DFT results

Crystal	Space group	Case	Theory	Result	observed
ordered In$_{0.5}$Ga$_{1.5}$O$_{3}$	Cm, No. 8	-	HSE06@PBE	calculated smallest direct gap 3.490 eV	In0.5Ga1.5O3 (alloy, monoclinic beta-Ga2O3 type (dominant), C2/m): band gap 4.55 eV (film)
Bi$_{2}$InGaO$_{6}$	P-6m2, No. 187	with the lattice vectors of Lu$_{2}$InGaO$_{6}$	DFT-PBE	average nearest-neighbour interatomic distance 2.033 Å; mean Bi-site bond distance (CN = 6) 2.306 Å	-
KMgSb	P4/nmm, No. 129	with the lattice vectors of KMgBi	PET-OMat-S (machine-learned potential)	Hill shear modulus 12.25 GPa; polycrystalline Young's modulus (Hill) 29.15 GPa; second-order elastic constant C$_{11}$ 41.21 GPa; second-order elastic constant C$_{12}$ 5.90 GPa; second-order elastic constant C$_{13}$ 8.10 GPa; second-order elastic constant C$_{33}$ 20.45 GPa	-
ordered Ge$_{0.25}$Si$_{0.75}$O$_{2}$	C2, No. 5	-	DFT (LDA)	formation energy -2.72 eV atom⁻¹	-
GeSi$_{2}$O$_{6}$	C2, No. 5	(001) biaxial strain, ε = -1.2%	SevenNet-l3i5 (machine-learned potential)	E$_{strain}$ 0.940 meV/atom; direction-averaged in-plane stress σ$_{ip}$ (positive for tension) -0.929 GPa	-
ordered Sc$_{0.5}$In$_{0.5}$N	P4/mmm, No. 123	-	DFT-PBEsol	energy per atom referenced to the Pmm2 atomic arrangement 25.06 meV/atom	-
Al3PAs2	Imm2	-	revPBE	lowest Γ-point phonon frequency excluding acoustic modes (imaginary reported as negative) 97.33 1/cm	-
InB$_{5}$N$_{3}$P$_{3}$	P3m1, No. 156	-	r2SCAN+D3(BJ)	formation energy -0.29 eV atom⁻¹	-